DFT results

Q: What does DFT-r2SCAN give for Zn$_4$B$_6$O$_{12}$S [I$\bar{4}$3m]?
A: The bulk modulus is 192 GPa.

Q: What does DFT-r2SCAN give for Sc$_4$Hf$_2$C$_5$ [P2/m]?
A: The bulk modulus is 151 GPa.

Q: What does r2SCAN+rVV10 give for Pd$_3$Se$_2$ [R32]?
A: The bulk modulus is 105 GPa.

Task: estimate the DFT-r2SCAN result for Be2OS [I-42d].
Answer: bulk modulus 143 GPa

Q: What does DFT-r2SCAN give for Tm2SiO5 [P21/c]?
A: The bulk modulus is 116 GPa.

Q: What does r2SCAN+U give for Mg$_5$Zn$_2$NiO$_8$ [P4/mmm]?
A: The bulk modulus is 178 GPa.

Q: What does DFT-PBEsol give for LuHf$_2$Ta$_4$N$_8$ [P2/m]?
A: The bulk modulus is 248 GPa.

Q: What does DFT-r2SCAN give for Zr$_2$GeO$_6$ [P321]?
A: The bulk modulus is 199 GPa.

Task: estimate the DFT-r2SCAN result for CsNa$_2$P$_{11}$ [P2$_1$].
Answer: bulk modulus 15 GPa

Q: What does DFT-r2SCAN give for AlZr$_2$SiTe$_2$ [P$\bar{4}$m2]?
A: The bulk modulus is 38 GPa.

Task: estimate the r2SCAN+rVV10 result for Sn$_2$Se$_3$ [R$\bar{3}$m].
Answer: bulk modulus 36 GPa

Q: What does DFT-r2SCAN give for Ta$_2$WC$_2$ [Pnma]?
A: The bulk modulus is 314 GPa.

Q: What does DFT-r2SCAN give for HfWC$_2$ [R3m]?
A: The bulk modulus is 318 GPa.

Q: What does DFT-r2SCAN give for Hf$_2$N$_2$Te [P2$_1$/m]?
A: The bulk modulus is 108 GPa.

Task: estimate the r2SCAN+U result for KMoO$_2$ [R$\bar{3}$m].
Answer: bulk modulus 108 GPa

Q: What does DFT-r2SCAN give for Mn$_{11}$NiP$_{23}$N [P1]?
A: The bulk modulus is 106 GPa.

Task: estimate the DFT-r2SCAN result for NaRhS$_2$ [P$\bar{3}$m1].
Answer: bulk modulus 76 GPa

Task: estimate the DFT-r2SCAN result for Ba$_2$Sc$_4$Os$_2$SnGe [Pmma].
Answer: bulk modulus 51 GPa

Q: What does DFT-r2SCAN give for TaNbCu₂Al₂ [Amm2]?
A: The bulk modulus is 177 GPa.

Q: What does DFT-r2SCAN give for Re$_3$TcC$_2$ [Pmn2$_1$]?
A: The bulk modulus is 410 GPa.

Q: What does DFT-PBEsol give for Ba2Zr2Al7Bi [P-3m1]?
A: The bulk modulus is 43 GPa.

Task: estimate the r2SCAN+rVV10 result for As$_2$O$_3$ [P2$_1$].
Answer: bulk modulus 20 GPa
In experiments on As2O3 (P21/c), the bulk modulus is 21 GPa (synchrotron powder diffraction in helium to 30 GPa).

Task: estimate the DFT-r2SCAN result for Ni$_2$InAl [Fm$\bar{3}$m].
Answer: bulk modulus 156 GPa

Q: What does DFT-PBEsol give for MgPt$_4$Sn$_7$ [I$\bar{4}$2m]?
A: The bulk modulus is 105 GPa.

Task: estimate the DFT-r2SCAN result for Ba$_5$Hf$_4$NbN$_{10}$ [P4/n].
Answer: bulk modulus 112 GPa

Q: What does DFT-r2SCAN give for MgAl$_2$SiP$_4$ [Pmn2$_1$]?
A: The bulk modulus is 85 GPa.

Q: What does DFT-r2SCAN give for hexagonal TaSi$_2$?
A: The bulk modulus is 196 GPa.
As measured, it has a bulk modulus of 192.5 GPa (295 K, resonant ultrasound spectroscopy).

Task: estimate the DFT-r2SCAN result for Sc$_5$Zr$_7$Ni$_8$Cu$_4$Sn$_{12}$ [Cm].
Answer: bulk modulus 115 GPa

Task: estimate the DFT-r2SCAN result for Li$_2$NiZnSb$_2$ [F$\bar{4}$3m].
Answer: bulk modulus 63 GPa

Q: What does DFT-r2SCAN give for LiY$_8$Cu$_3$P$_4$O$_8$ [P6$_3$mc]?
A: The bulk modulus is 125 GPa.

Q: What does r2SCAN+rVV10 give for alpha-P$_4$S$_4$ [C2/c]?
A: The bulk modulus is 13 GPa.

Q: What does r2SCAN+rVV10 give for Be4PoSe3 [P3m1]?
A: The bulk modulus is 71 GPa.